DFT results

compound  symmetry  system  theory  remark  result  experiment
CsLiSe  P4/nmm, no. 129  -  LDA  -  volume per atom 26.5 Å³ per atom  -
K2NaLiZn2Se4  C222  -  r2SCAN  -  volume per atom 24.5 Å³ per atom  -
LaAl3  Pmmn  -  r2SCAN  -  theoretical density 4.111 g/cm^3; mean nearest-neighbour distance 2.870 Å; length of lattice vector a 4.557 Å; b-axis length 6.267 Å; lattice parameter c 6.219 Å; d_min(Al–any atom) 2.734 Å  LaAl3 (P63/mmc): density 4.12 g/cm³ (X-ray density)
AuCa2P  R3m, no. 160  constrained to the Ba2AuP lattice  r2SCAN  -  mean nearest-neighbour distance 3.024 Å  -
BaZn  Pm-3m  -  HSE06  -  density of states within about 0.2 eV of the Fermi energy 0.654 states/eV per atom; mean Fermi velocity ⟨vF⟩ 6.928 10⁵ m/s  -
AgAsSc2Se2  I-4m2, no. 119  uniaxial [100] strain of +3%, laterally clamped  optB86b-vdW  -  strain-induced change in total energy 5.087 meV atom⁻¹; uniaxial stress (tension positive) 2.032 GPa  -
ZnSe  Fm-3m  -  LDA (VWN)  -  density of states within about 0.2 eV of the Fermi energy 0.380 states/eV per atom; mean Fermi velocity ⟨vF⟩ 4.879 10⁵ m/s  -
rhombohedral antimony telluride  -  -  r²SCAN+D3(BJ)  -  calculated E_gap 0.30 eV  band gap 0.26 eV (rhombohedral tetradymite-type, 4.2 K, tunnelling spectroscopy)
Hf3PtSe8  P-3m1, no. 164  -0.8% (0001) biaxial strain  r²SCAN+D3(BJ)  -  lowest zone-center optical phonon frequency (negative if imaginary) 15.30 cm-1  -
delafossite AgInO2  R-3m  -1% uniaxial strain along [11-20]  HSE06  -  calculated E_gap 1.66 eV  unstrained AgInO2 (α, delafossite, R-3m): band gap 1.9 eV
AsB4P2Sb  P-4m2, no. 115  -  PBEsol  without LO-TO splitting  top zone-centre optical mode 744 cm-1  -
AuIrO2  P63/mmc, no. 194  -  PBEsol  doubtful: two programs disagree under PBEsol  hole effective mass mh* harmonically averaged over directions 2.893 mₑ  -
SrV2O6 (strontium metavanadate)  C2/m, no. 12  -  CHGNet 0.3.0 (machine-learned potential)  without LO-TO splitting  top zone-centre optical mode 915 cm-1  -
Hg5Se2Te3  R3m  -  LDA  -  volume per atom 31.6 Å³ per atom  -
IrPt  R-3m, no. 166  -  PBEsol  -  lowest zone-center optical phonon frequency (negative if imaginary) 63.23 cm-1  -
Ag3Rh  P63/mmc, no. 194  -  PET-OMat-S (machine-learned potential)  -  volume per atom 16.9 Å³ per atom  -
Bi2NaRbZn2  P-3m1, no. 164  -  r2SCAN  -  formation energy from the elements -0.33 eV/atom  -
AgO2Pd  Pmmm, no. 47  constrained to the AgCuO2 lattice  OFR2  -  density of states within about 0.2 eV of the Fermi energy 0.401 states/eV per atom; mean Fermi velocity ⟨vF⟩ 3.299 10⁵ m/s  -
MoTa4  R-3m, no. 166  -  OFR2  -  density of states within about 0.2 eV of the Fermi energy 1.081 states/eV per atom  -
Al3PtTi2  R-3m, no. 166  -  r2SCAN  -  theoretical density 6.604 g/cm^3; mean nearest-neighbour distance 2.663 Å; length of lattice vector a 5.148 Å; lattice parameter c 12.22 Å; mean Pt-site bond distance (CN = 6) 2.521 Å  -
InGaAl2Sb4  P-4m2  -  EV93  doubtful  mean electronic dielectric constant ε∞ 13.15; zero-frequency electronic refractive index (directional average) 3.627  -
Fe3Ge2Mo3  R32, no. 155  -  LDA  doubtful: it includes the strain energy of another functional's geometry  formation energy from the elements 0.01 eV/atom  -
Al6As7B  R3m, no. 160  -  TASK  -  conduction-band effective mass 0.13 mₑ  -
AuBaCuF6  C2, no. 5  -  SevenNet-0 (machine-learned potential)  -  incompressibility 34 GPa  -
Ti2TaNbCu8  C2/m  -  HLE17  -  density of states within about 0.4 eV of the Fermi energy 0.548 states/eV per atom  -
ordered Ge0.2Si0.8  Imma, no. 74  -  PBEsol  -  volume per atom 20.5 Å³ per atom  -
AsAu3Te4  I-42m, no. 121  +0.75% (001) biaxial strain  HSE06  -  density of states within about 0.2 eV of the Fermi energy 0.225 states/eV per atom; strain-induced change in total energy 0.422 meV atom⁻¹; average in-plane stress (σxx + σyy)/2 (tensile > 0) 0.326 GPa  -
AlGaO4Zn  I-4, no. 82  -  PBEsol  -  highest Γ-point phonon frequency of the simulation cell 723.4 cm-1  -
ZnYAl4  P-3m1  -  r2SCAN  -  density of states within about 0.4 eV of the Fermi energy 0.436 states/eV per atom  -
Pb3SeTe2  Immm, no. 71  -  PBEsol  without LO-TO splitting  top zone-centre optical mode 118 cm-1  -
C3GeSi4  P-43m, no. 215  -  LAK  -  calculated E_gap 0.00 eV  -
L12 Ir3Nb  -  +1% strain applied along the [111] axis  OFR2  -  density of states within about 0.2 eV of the Fermi energy 0.384 states/eV per atom; mean Fermi velocity ⟨vF⟩ 6.196 10⁵ m/s; strain-induced change in total energy 2.698 meV atom⁻¹; uniaxial stress (tension positive) 6.101 GPa  -